First-principles data

Calculations on Fe2Ga2S5 in #164 (uniaxial strain ∥ [11-20]: +2.4%) with r2SCAN meta-GGA (remark: not the ground state) yield a largest atomic spin magnetic moment of 3.556 μ_B.

With AM05+U+SOC, we obtain for ZrMn2O6 in #162 (at a pressure of 10 GPa) (remark: not the ground state) a largest atomic spin magnetic moment of 3.005 μ_B and a max. abs. orbital moment on a single atom of 0.020 μ_B.

Calculations on VS2 in #160 (uniaxial strain ∥ [1-100]: -2.4%) with HISS yield a largest atomic spin magnetic moment of 1.109 μ_B.

Calculations on Sr2MnI6 in #162 with HSE06 hybrid DFT yield a largest atomic spin magnetic moment of 4.560 μ_B.

With rVV10+U, we obtain for Ba2HoSbO6 in Fm-3m (-4.5% biaxial strain in the (001) plane) (remark: not the ground state) a largest atomic spin magnetic moment of 3.919 μ_B.

Calculations on NaCoO2 in P4/nmm with DFT (PBEsol) (remark: not the ground state) yield a largest atomic spin magnetic moment of 2.657 μ_B.

Calculations on MnSbO2I in #11 (in the unit cell of CdSbO2I) with DFT (PBEsol) yield a largest atomic spin magnetic moment of 4.274 μ_B.

With N12, we obtain for ZnNiO2 in #47 a largest atomic spin magnetic moment of 1.255 μ_B.

With HSE06 hybrid DFT, we obtain for NiAlF6 in #12 a largest atomic spin magnetic moment of 0.913 μ_B.

With HSE06 hybrid DFT, we obtain for Rb2NaCe3S6 in #12 a largest atomic spin magnetic moment of 0.982 μ_B.

With r2SCAN+rVV10, we obtain for wolframite-type NiMoO4 (under biaxial strain of -2% in the (010) plane) (remark: not the ground state) a largest atomic spin magnetic moment of 1.656 μ_B. Experimentally, unstrained NiMoO4 (C2/m) has an ordered moment of 1.45 μB (for Ni, 1.5 K, neutron powder diffraction).

Calculations on Cd3Mn3Se4Te2 in P3m1 (on the lattice of Mg3Mn3Se4Te2) with HISS yield a largest atomic spin magnetic moment of 4.606 μ_B.

With HSE12s, we obtain for Cs2RuBrCl5 in #107 (remark: doubtful: the run may have ended in a false, metastable or unconverged electronic or spin state) a largest atomic spin magnetic moment of 1.637 μ_B.

Calculations on NaVI3 in P63/mmc with PBEsol+SOC (remark: not the ground state) yield a largest atomic spin magnetic moment of 2.607 μ_B and a max. abs. orbital moment on a single atom of 0.027 μ_B.

With r2SCAN meta-GGA, we obtain for K2V2Br5Cl in Amm2 (on the lattice of Rb2V2Br5Cl) a largest atomic spin magnetic moment of 2.619 μ_B.

Calculations on Zn5NiO6 in C2/m (+1.5% shear strain between [100] and [010]) with r2SCAN+rVV10 yield a largest atomic spin magnetic moment of 1.657 μ_B, an elastic strain energy of 0.553 meV per atom and a tangential stress of 1.239 GPa.